CdI2-type hafnium diselenide, -0.75% equibiaxial strain in (0001)
functional: SevenNet-0+D3(BJ) (machine-learned potential)
strain energy E_s: 1.039 meV/atom
average in-plane stress (tensile positive): -0.930 GPa

ZrNbN2 (space group P4/mmm), -3% biaxial strain in the (001) plane
functional: PET-OMat-S (machine-learned potential)
mean atomic volume: 11.0 Å^3/atom

wurtzite zinc sulfide, +2% equibiaxial strain in (0001)
functional: PBE
softest optical mode frequency at q = 0 (negative if unstable): 68.18 cm^-1
mean high-frequency relative permittivity: 5.869
measured: unstrained ZnS (F-43m): electronic permittivity 5.13

TaPtS₂Se₂ (space group P3̄m1), -1% equibiaxial strain in (0001)
functional: PBE+D3(BJ)
electronic density of states near the Fermi level (within about 0.2 eV): 0.334 states/eV per atom
strain energy E_s: 2.464 meV/atom
average in-plane stress (tensile positive): -1.972 GPa

PbVN₂F₂ (space group Pm), at the lattice parameters of HfVN₂F₂
functional: r2SCAN
electronic density of states near the Fermi level (within about 0.2 eV): 0.365 states/eV per atom

PbZrO3 (space group P4mm), -1.5% biaxial strain in the (100) plane
functional: PBE
strain energy E_s: 5.201 meV/atom
average in-plane stress (tensile positive): -3.602 GPa

CsCl-type MgAg, +1.5% equibiaxial strain in (001)
functional: PW91
electronic density of states near the Fermi level (within about 0.2 eV): 0.282 states/eV per atom
average electron speed at the Fermi level: 12.55 10⁵ m/s
strain energy E_s: 1.553 meV/atom
average in-plane stress (tensile positive): 1.075 GPa

La₂FeVO₆ (space group P4/mmm)
functional: PBEsol
electronic density of states near the Fermi level (within about 0.2 eV): 0.488 states/eV per atom
spin polarization around the Fermi energy: 4.49 %
largest on-site spin moment: 2.118 Bohr magnetons

SnSi₅Ge₆ (space group C2), +2% equibiaxial strain in (010), other strain components zero
functional: HSE06@PBE
theoretical VBM–CBM gap: 0.84 eV

Fe2AsBr (space group P-6m2), spins alternating (10-10) planes
functional: optB88-vdW
remark: doubtful: it includes the strain energy of another functional's geometry
total energy with respect to the ferromagnetically initialised solution: -138.8 meV per Fe atom

TiHf₂O₆ (space group C222)
functional: HSE06
theoretical direct gap E_g,dir: 6.178 eV

In2Ga2SSe3 (space group P3m1), at 0.5 GPa
functional: HSE06@PBE
theoretical direct gap E_g,dir: 1.310 eV

HfMoN₂ (space group P6̄m2)
functional: MACE-MPA-0 (machine-learned potential)
remark: without LO-TO splitting
highest-frequency Γ mode without LO–TO splitting: 437 cm^-1

GaAl3N4 (space group Pm)
functional: PBE+D3(BJ)
theoretical VBM–CBM gap: 3.44 eV
measured: Al0.75Ga0.25N (alloy, wurtzite, P63mc): band gap 5.25 eV (film, 300 K, deep-UV photoluminescence)

zinc blende indium phosphide (space group F4̄3m), +3% equibiaxial strain in (001), other strain components zero
functional: RPBE
strain energy E_s: 17.20 meV/atom
average in-plane stress (tensile positive): 3.157 GPa

ZrMoN₂ (space group P3̄m1)
functional: MS2
electronic density of states near the Fermi level (within about 0.2 eV): 0.288 states/eV per atom
average electron speed at the Fermi level: 3.713 10⁵ m/s

TiZrSe₂Te₂, sheet
functional: PBE
workfunction: 5.05 eV

CoNiGeSi (space group Pm), -2.4% uniaxial strain along [100], other dimensions held
functional: r2SCAN
theoretical VBM–CBM gap: 0.00 eV

MgGeZnO₃ (space group P3m1)
functional: SevenNet-0 (machine-learned potential)
formation energy: -1.64 eV/atom

Sn₂NbMo₂S₁₀ (space group P3̄m1)
functional: PET-OMat-S (machine-learned potential)
remark: doubtful: it includes the strain energy of another functional's geometry
formation energy: -0.50 eV/atom

Pb3SnTi2O9 (space group P4mm)
functional: PBE
formation energy: -2.01 eV/atom

TlGaSeTe (space group R3m)
functional: r2SCAN+D4
theoretical VBM–CBM gap: 0.00 eV

In₅Al₃N₈ (space group Cmm2)
functional: PBEsol
mass density: 5.936 g/cm^3
mean NN distance: 2.015 Å
a: 6.717 Å
unit-cell edge length b: 6.724 Å
lattice constant c: 9.502 Å
average distance from the Al site to its 4 nearest neighbors: 1.929 Å

Au₃Cu₃Sn₂ (space group Amm2)
functional: PBEsol
electronic density of states near the Fermi level (within about 0.2 eV): 0.268 states/eV per atom